Calculated properties

At the PET-MAD-S 1.6 (machine-learned potential) level, NbTiCSi (#160) shows a bulk modulus B of 172 GPa.

At the r²SCAN+D3(BJ)-ATM level, CaCu2O3 (#59) (+0.5% biaxial strain in the (001) plane) shows a mean density of states in a window of roughly ±0.4 eV centred on EF of 0.279 states/eV per atom, an energy relative to the unstrained structure of 0.401 meV per atom and an average in-plane stress (tensile positive) of 1.014 GPa.

According to DFT-HSE06, aluminium vanadate (#141) has a threshold energy for strong absorption (10 per micrometer) of 4.734 eV, a reflectance R at λ = 589 nm of 12.29 %, an optical constant n at 589 nm of 2.080, an imaginary part of the refractive index at 589 nm of 0.000, an optical constant n at 193 nm of 2.070 and an imaginary part of the refractive index at 193 nm of 0.697.

At the DFT-PBEsol level, ReMo3O12 (Im-3m) (remark: doubtful) shows a mean density of states in a window of roughly ±0.4 eV centred on EF of 0.130 states/eV per atom.

According to DFT-HSE06, Tl2PdF3Cl (#38) has a theoretical VBM–CBM gap of 2.6 eV.

At the DFT-r2SCAN level, A7 P (R-3m) shows a mean density of states in a window of roughly ±0.2 eV centred on EF of 0.139 states/eV per atom.

At the DFT-HSE06 level, LaNiAl (C2/m) shows a mean density of states in a window of roughly ±0.2 eV centred on EF of 0.378 states/eV per atom.

According to DFT-PBEsol, AlGaSSe2 (#8) (Cm order with 57% unlike pairs) has a harmonic mean of the directional hole effective masses of 1.076 mₑ and a relative energy E_rel (reference: Cc ordering) of -0.975 meV per atom.

At the PET-MAD-S 1.6 (machine-learned potential) level, NaSrRhF6 (#149) shows a Voigt–Reuss–Hill shear modulus of 19.96 GPa, a Young's modulus (Voigt–Reuss–Hill average) of 53.64 GPa, a c11 of 79.94 GPa, a c12 of 48.36 GPa, a c13 of 49.08 GPa and a c33 of 65.81 GPa.

At the AM05 level, BaMg2LaFe (#123) (-2% biaxial strain in the (001) plane) shows a mean density of states in a window of roughly ±0.2 eV centred on EF of 0.883 states/eV per atom.

According to PBEsol+DMFT, Ca2Ni2O5 (P4/mmm) (+1.2% biaxial strain in the (110) plane) has a largest screened d-shell local moment in the paramagnetic phase of 0.528 μ_B, a largest instantaneous d-electron local moment of 1.350 μ_B and a quasiparticle mass enhancement of 3.000.

At the HSE06+D3 level, C6H16CoN10O8 (#2) (+3.6% biaxial strain in the (001) plane, other dimensions held) shows a magnetization M of 0.1 μ_B/atom.

At the DFT-HSE06 level, CuPtPd4Au2 (#139) shows a mean density of states in a window of roughly ±0.2 eV centred on EF of 0.600 states/eV per atom.

According to DFT-PBEsol, HfZrNiCo (F-43m) (remark: without LO-TO splitting) has a maximum zone-center phonon frequency (no LO-TO splitting) of 197 cm^-1.

At the MACE-MPA-0 (machine-learned potential) level, Ba4C2N4Br2ICl (#1) shows a formation energy of -1.5 eV atom⁻¹.

At the SCAN level, CaAs (P-62m) (remark: doubtful: the gap is so narrow that the bands may be crossed or inverted) shows a theoretical lowest direct band-gap energy E_dir of 1.178 eV.

According to DFT-PBEsol, MgCd2HgS4 (#121) (+0.8% uniaxial strain along [100]) has a conduction-band effective mass of 0.14 mₑ.

At the r²SCAN-L level, tetragonal yttrium niobate shows a conduction-band effective mass of 2.36 mₑ.

Experimentally, Ca2B2SiO7 (P-421m) has a volume of 10.19 Å³/atom (diffraction). At the DFT-PBEsol level, Ca2B2SiO7 (P-421m) shows a mean atomic volume of 10 Å3/atom.

At the DFT-PBEsol level, Ga5NPAs3 (Cm) (remark: without LO-TO splitting) shows a maximum zone-center phonon frequency (no LO-TO splitting) of 560 cm^-1.

According to r²SCAN+rVV10, SnGeS3 (#162) has a formation energy of -0.4 eV atom⁻¹.

According to PET-OMat-S (machine-learned potential), orthorhombic TaNi3 has a Voigt–Reuss–Hill shear modulus of 88.45 GPa, a Young's modulus (Voigt–Reuss–Hill average) of 234.3 GPa, a νH of 0.325, a polycrystalline P-wave velocity of 5.313 km/s, a shear sound speed (polycrystalline) of 2.707 km/s and a θD from the mean sound velocity of 391.5 K.

At the DFT-PBEsol level, MgLaIrGe2 (#22) (I-4m2 order) shows a mean density of states in a window of roughly ±0.4 eV centred on EF of 0.492 states/eV per atom.

According to DFT-PBEsol, MnFe3B4 (#25) has a Voigt–Reuss–Hill shear modulus of 169.5 GPa, a Young's modulus (Voigt–Reuss–Hill average) of 427.6 GPa, a νH of 0.262, a polycrystalline P-wave velocity of 8.624 km/s, a shear sound speed (polycrystalline) of 4.900 km/s and a θD from the mean sound velocity of 817.3 K.

Measurements on NbSi2 (P6422) find a band gap of 0 eV (a metal, no gap). According to DFT (LDA), hexagonal niobium disilicide has a theoretical VBM–CBM gap of 0.0 eV.

When Si (Fd-3m) is measured, the refractive index is 3.42 (at 4000 nm). According to OFR2, beta-tin Si (I41/amd) has a reflectance R at λ = 589 nm of 65.44 %, an optical constant n at 589 nm of 4.183, an optical constant n at 193 nm of 0.465 and an imaginary part of the refractive index at 193 nm of 2.797.

At the WC level, Ag7AuAl2Sb (#8) shows a mean density of states in a window of roughly ±0.4 eV centred on EF of 0.295 states/eV per atom.

At the DFT-PBEsol level, CsKInBi (#160) (at 1.5 GPa) shows a mean atomic volume of 38 Å3/atom.

According to DFT-HSE06, CdZn5SSe5 (#156) has a mean atomic volume of 24 Å3/atom.

At the PBEsol+DMFT level, CuO (P42/mmc) (+2.25% biaxial strain in the (110) plane, other dimensions held) shows a largest screened d-shell local moment in the paramagnetic phase of 0.843 μ_B and a largest instantaneous d-electron local moment of 0.942 μ_B.

According to DFT-r2SCAN, Rb2TlRuF6 (#225) has a density ρ of 5.121 g/cm^3, a mean nearest-neighbour (NN) spacing of 2.308 Å, a lattice parameter along the a axis of 9.149 Å and an average Tl-site bond length (6 nearest neighbors) of 2.572 Å.

Experimentally, PbMoO4 (I41/a) has a volume of 14.88 Å³/atom (diffraction). At the r²SCAN+rVV10 level, lead molybdate (#141) shows a mean atomic volume of 17 Å3/atom.